At the rev-vdW-DF2 level, HgB2C8N8 (space group P-3m1) (at a pressure of 1.5 GPa) shows a mean electron mass of 1.23 m_e.
According to DFT (r2SCAN), Fe2Ir (space group Cmcm) (remark: not the ground state) has a net moment of 1.7 μB/atom.
According to DFT (PBEsol), In3Al2N5 (space group C2/m) has a calculated smallest direct gap of 1.527 eV. Experiment gives Al0.40In0.60N (alloy, P63mc) an optical gap of 2.3 eV (film, 298 K, apparent gap, high residual carrier concentration, optical transmittance).
According to hybrid DFT (HSE06), CrSi2 (space group Fddd) has an energy of formation of 0.0 eV/atom. Measurements on CrSi2 (P6222) find a formation enthalpy of -80 kJ/mol, or -0.276 eV/atom (298 K).
According to DFT-LDA, TaRhAu (space group I4mm) has a reflectance at 589 nm of 51.09 %, a refractive index at 589 nm of 5.279, an extinction coefficient at 589 nm of 1.935, a refractive index at 193 nm of 1.617 and an extinction coefficient at 193 nm of 2.402.
At the r2SCAN+SOC level, BaSrPt2Pb6 (space group Amm2) shows a density of states within about 0.2 eV of the Fermi level of 0.340 states/eV per atom.
At the PET-MAD-S 1.6 (machine-learned potential) level, Hg3Zn2Te5 (space group R3m) shows a lowest optical phonon at the zone centre (negative if imaginary) of 17.31 cm⁻¹.
At the HLE16 level, In4Al3Sb7 (space group R3m) (R3m ordering, 29% unlike pairs) (remark: doubtful: the gap is so narrow that the bands may be inverted) shows a hole mass (harmonic mean over directions) of 0.065 m_e.
At the DFT-LDA level, Pt2ZnGa2 (space group P-3m1) shows a bulk modulus of 167 GPa.
According to PET-OMat-S (machine-learned potential), InGaSb2 (space group P3m1) has a volume of 33 Å³/atom.
According to hybrid DFT (HSE06), fergusonite LuNbO4 (uniaxial strain ε = -2% along [010]) has a volume of 12 Å³/atom.
According to PET-OMat-S (machine-learned potential), cubic K2SnCl6 ((001) biaxial strain, ε = -1%) has a volume of 30 Å³/atom. In experiments on unstrained K2SnCl6 (Fm-3m), the volume is 27.45 Å³/atom (diffraction).
At the BLYP level, Fe5Zn (space group Cmmm) shows a net moment of 1.8 μB/atom.
According to DFT (PBEsol), Fe3Pt2Ni (space group C2/m) (at a pressure of 6 GPa) has a density of states within about 0.2 eV of the Fermi level of 0.704 states/eV per atom, a spin polarisation near the Fermi level of -42.48 % and a largest spin moment on one atom of 2.775 μB.
According to DFT (r2SCAN), MnHgCl2 (space group C2/m) has a largest spin moment on one atom of 4.490 μB.
At the SevenNet-0 (machine-learned potential) level, TaRuPt4 (space group F-43m) shows an energy of formation of 0.0 eV/atom.
According to DFT (PBEsol), Ni6AlGaSi4 (space group P6/mmm) has a calculated band gap of 0.0 eV.
According to hybrid DFT (HSE06), Ca4N2Se (space group Cmcm) (at a pressure of 10 GPa) has a longest distance from N to its first shell of neighbours of 2.527 Å and a change in volume of -11.08 %.
At the DFT (PBEsol) level, CoIn2 (space group Cmc21) (at a pressure of 7.5 GPa) shows a density of states within about 0.2 eV of the Fermi level of 0.590 states/eV per atom and an enthalpy relative to the Fddd structure of 151.7 meV/atom.
At the hybrid DFT (HSE06) level, FeS (space group P-6m2) (at a pressure of 3 GPa) (remark: not the ground state) shows a net moment of 1.9 μB/atom.
At the PET-OMat-S (machine-learned potential) level, Y3TaO7 (space group Cmcm) ((010) biaxial strain, ε = -1%) shows an energy relative to the unstrained cell of 2.632 meV/atom and a mean in-plane stress, positive in tension of -3.192 GPa.
At the DFT (r2SCAN) level, Cu5Hg2Al (space group I4/mmm) shows a density of 10.96 g/cm³, a mean distance to the nearest neighbour of 2.570 Å, a lattice constant a of 4.232 Å, a lattice constant c of 12.62 Å and a mean distance from the Hg site to its 12 nearest neighbours of 2.857 Å.
At the DFT (PBEsol) level, CaFeAuSi2 (space group I-4m2) (remark: not the ground state) shows a density of 6.937 g/cm³, a mean distance to the nearest neighbour of 2.557 Å, a lattice constant a of 4.088 Å, a lattice constant c of 9.999 Å and a mean distance from the Au site to its 4 nearest neighbours of 2.421 Å.
According to PET-OMAD-S+D3(BJ) (machine-learned potential), GaAlS2 (space group P-6m2) has a shear modulus (Hill average) of 25.38 GPa, a Young's modulus (Hill average) of 63.30 GPa, an elastic constant C11 of 110.6 GPa, an elastic constant C12 of 35.01 GPa, an elastic constant C13 of 13.48 GPa and an elastic constant C33 of 57.49 GPa.